{"compound": "L12 Fe3Ge", "lab value": "ordered moment 2.2 μB (for Fe, magnetization and Mossbauer spectroscopy)", "method": "PBEsol", "density of states within about 0.4 eV of the Fermi level [states/eV per atom]": 0.923, "spin polarisation near the Fermi level [%]": -51.02, "largest spin moment on one atom [μB]": 2.103}